DFT results

PBEsol gives ordered AlTa<sub>0.5</sub>Nb<sub>0.5</sub>O<sub>4</sub> [Cm, no. 8] (remark: doubtful: it includes the strain energy of another functional's geometry) a heat of formation of -2.93 eV/atom.
PBEsol predicts that the point defect Ge<sub>As</sub> (next to 1 Ga and 3 In) in ordered In<sub>0.5</sub>Ga<sub>0.5</sub>P<sub>0.25</sub>As<sub>0.75</sub> [R3m, no. 160] (Ge doping level: 16.7%) (remark: doubtful) has a total magnetic moment per cell of 0.173 μ_B and a maximum local spin moment of 0.056 μ_B.
non-SCC DFTB+LJ (tight binding) predicts that the w-BN (10-10) surface (t<sub>film</sub> = 11.1 Å) has a surface energy σ of 1.16 J/m².
PBE gives the ordered Si<sub>1.5</sub>Ge<sub>0.5</sub>C (100) surface [C2, no. 5] (t<sub>film</sub> = 15.2 Å) a surface energy σ of 0.88 J/m².
PBEsol gives the (111) surface of Cu2O [Pn-3m] (9.8 Å film) an ionization energy of 4.86 eV. Measurements on the (111) surface of Cu2O (Pn-3m) find an ionisation energy of 5.62 eV (cuprite, simple cubic, (111) face, 300 K, photoemission with 6 eV laser light).
PBEsol predicts that the Co<sub>2</sub>Pt<sub>3</sub>Ni (100) surface [C2/m, no. 12] (t<sub>film</sub> = 13.1 Å) has a near-Fermi-level density of states (DOS, window half-width ≈ 0.2 eV) of 1.248 states/eV per atom, a spin polarisation of the electronic states near the Fermi level of -65.65 % and a maximum local spin moment of 1.965 μ_B.
PBE predicts that a neutral N interstitial in Ag [Fm-3m] (27-atom cell) has a maximum host-atom displacement of 0.127 Å.
r²SCAN gives ZrWC [P3m1, no. 156] a near-Fermi-level density of states (DOS, window half-width ≈ 0.2 eV) of 0.319 states/eV per atom and a mean carrier speed at the Fermi energy of 2.182 10⁵ m/s.
PBE gives CuPt-ordered InAlP2 [R3m] a heat of formation of -0.40 eV/atom.
PBE predicts that the (100) surface of stishovite (SiO<sub>2</sub>) [P4<sub>2</sub>/mnm, no. 136] (t<sub>film</sub> = 12.7 Å) has an ionization energy of 8.55 eV. As measured, SiO2 (amorphous) has an ionisation energy of 9.4 eV.
PET-OMAD-S (machine-learned potential) predicts that Hf<sub>3</sub>C<sub>2</sub>N [Immm, no. 71] has a heat of formation of -1.40 eV/atom.
WC predicts that the point defect Cd<sub>In</sub> in ordered In<sub>0.5</sub>Ga<sub>0.5</sub>AlO<sub>3</sub> [R3, no. 146] (1/4 substitution) has a total magnetic moment per cell of 1 μ_B and a maximum local spin moment of 0.077 μ_B.
HSE06 predicts that the hexagonal diamond Si (0001) surface (d<sub>slab</sub> = 12.7 Å, hydrogen termination) has an ionization energy of 4.94 eV.
PET-MAD-S 1.6 (machine-learned potential) gives Ca<sub>2</sub>MgPdZn [Imm2, no. 44] a bulk modulus of 42 GPa.
LDA gives ordered In<sub>0.5</sub>Ga<sub>0.5</sub>As [Cm, no. 8] a computed bandgap energy of 0.00 eV. In experiments on In0.5Ga0.5As (alloy, F-43m), the band gap is 0.72 eV (polycrystal, 300 K, direct, n = 5e16 to 2.5e18 cm-3, photoconductivity).
rev-vdW-DF2 gives the β-Si<sub>3</sub>N<sub>4</sub> (0001) surface (t<sub>film</sub> = 4.4 Å) an electron affinity of 4.74 eV. Experimentally, Si3N4 (amorphous) has an electron affinity of 2.1 eV.
PBEsol gives ordered NiGe<sub>0.5</sub>Si<sub>0.5</sub> [P2<sub>1</sub>/m, no. 11] a lattice parameter a of 5.189 Å, a unit-cell parameter b of 3.408 Å and a c lattice constant of 5.638 Å.
HSE06 gives Al6AsP5 [P31m] (remark: doubtful: it includes the strain energy of another functional's geometry) a mixing energy relative to AlP and AlAs in the P63mc structure of 2.166 meV per atom.
HSEsol predicts that a sheet of Hf2ZrTiN4Br4 [Fmm2] (1 layer) (remark: doubtful) has an ionization energy of 7.16 eV.
PBE+D3 gives AgInI4 [P2/m] an electron effective mass of 0.80 m_0.
PBEsol gives the point defect Cl<sub>S</sub> in ordered PbTe<sub>0.5</sub>S<sub>0.5</sub> [R-3m, no. 166] (1/7 substitution) a substitution energy of -0.13 eV.
RPBE gives the PdCuSn<sub>2</sub> (010) surface [Pnnm, no. 58] (t<sub>film</sub> = 3.5 Å) (remark: doubtful) a near-Fermi-level density of states (DOS, window half-width ≈ 0.2 eV) of 0.465 states/eV per atom.
LDA predicts that ScGa2Al3N6 [C2/m] has a heat of formation of -1.24 eV/atom.
PBE predicts that the point defect Zn<sub>Al</sub> (site 2 of 2) in GaAlO<sub>3</sub> [R3, no. 146] (1/8 substitution) (remark: doubtful: it includes the strain energy of another functional's geometry) has a substitution energy of 5.74 eV.